DFT results

r²SCAN predicts that SnGe8Si3 in P3m1 has a cell length a of 4.006 Å, a c-axis lattice parameter of 19.88 Å, a calculated density of 4.712 g/cm3 and a ⟨dNN⟩ of 2.440 Å.

r²SCAN predicts that Mg2Pd3Sn2 in R3m has a cell length a of 4.514 Å, a c-axis lattice parameter of 21.90 Å, a calculated density of 7.801 g/cm3 and a ⟨dNN⟩ of 2.725 Å.

r²SCAN gives Ta2Co in I4/mcm (-1% biaxial strain in the (110) plane) a cell length a of 6.084 Å, a c-axis lattice parameter of 4.916 Å, a calculated density of 15.37 g/cm3, a ⟨dNN⟩ of 2.548 Å, a d_min(Co–first shell) of 2.458 Å and a distance from Co to its farthest first-shell neighbor of 2.608 Å. Measurements on unstrained Ta2Co (I4/mcm) find a = 6.116, c = 4.969 Å (diffraction).

HSE06 gives Cs2KCo3Se6 in C2/m (-1.2% biaxial strain in the (100) plane) a cell length a of 6.464 Å, a cell length b of 10.99 Å, a c-axis lattice parameter of 7.896 Å, a calculated density of 5.851 g/cm3, a ⟨dNN⟩ of 2.658 Å and a d_min(Se–first shell) of 2.421 Å.

r²SCAN predicts that Ca2Au in Cmce (+1% uniaxial strain along [100]) has a cell length a of 4.480 Å, a cell length b of 7.030 Å, a c-axis lattice parameter of 12.95 Å, a calculated density of 4.512 g/cm3, a ⟨dNN⟩ of 2.921 Å and a d_min(Ca–first shell) of 2.921 Å.

r²SCAN predicts that hcp cadmium metal (at 1.5 GPa) has a cell length a of 2.943 Å, a c-axis lattice parameter of 5.701 Å, a calculated density of 8.729 g/cm3, a ⟨dNN⟩ of 2.943 Å, a d_min(Cd–first shell) of 2.943 Å and a distance from Cd to its farthest first-shell neighbor of 3.319 Å. When Cd (hcp, P63/mmc) at ambient pressure is measured, a = 2.979, c = 5.617 Å (298 K). When Cd (hexagonal, P63/mmc) at ambient pressure is measured, the density is 8.65 g/cm³ (298 K).

r²SCAN predicts that Sc2InN3 in Immm (+0.8% biaxial strain in the (010) plane) has a cell length a of 3.264 Å, a cell length b of 4.540 Å, a c-axis lattice parameter of 9.720 Å, a calculated density of 5.689 g/cm3, a ⟨dNN⟩ of 2.249 Å and a d_min(N–first shell) of 2.239 Å.

HSE06 predicts that Li4OBr2 in I4/mmm (+2.25% uniaxial strain along [110]) has a cell length a of 3.943 Å, a c-axis lattice parameter of 13.66 Å, a calculated density of 3.185 g/cm3, a ⟨dNN⟩ of 2.154 Å, a d_min(Li–first shell) of 1.868 Å and a distance from Li to its farthest first-shell neighbor of 1.972 Å.

r²SCAN predicts that VMo6 in R-3m has a cell length a of 4.421 Å, a c-axis lattice parameter of 18.95 Å, a calculated density of 9.731 g/cm3 and a ⟨dNN⟩ of 2.684 Å.

PBEsol predicts that YOs2Si2 in I4/mmm has a cell length a of 4.130 Å, a c-axis lattice parameter of 9.638 Å, a calculated density of 10.62 g/cm3, a ⟨dNN⟩ of 2.539 Å and a mean interatomic distance between yttrium and its 16 nearest neighbouring atoms of 3.170 Å. Experimentally, it has a = 4.135 Å (diffraction).

r²SCAN gives NiO2F in C222_1 (remark: doubtful: two programs disagree under PBEsol) a cell length a of 5.229 Å.

r²SCAN predicts that Mg3BN3 (magnesium boronitride) in P6_3/m (at 3 GPa) has a cell length a of 5.995 Å, a c-axis lattice parameter of 4.425 Å, a calculated density of 3.032 g/cm3, a ⟨dNN⟩ of 1.731 Å, a d_min(N–first shell) of 1.497 Å and a distance from N to its farthest first-shell neighbor of 1.497 Å. When Mg3BN3 (tetragonal, high-pressure phase) is measured, the density is 2.8 g/cm³ (calculated from lattice parameters).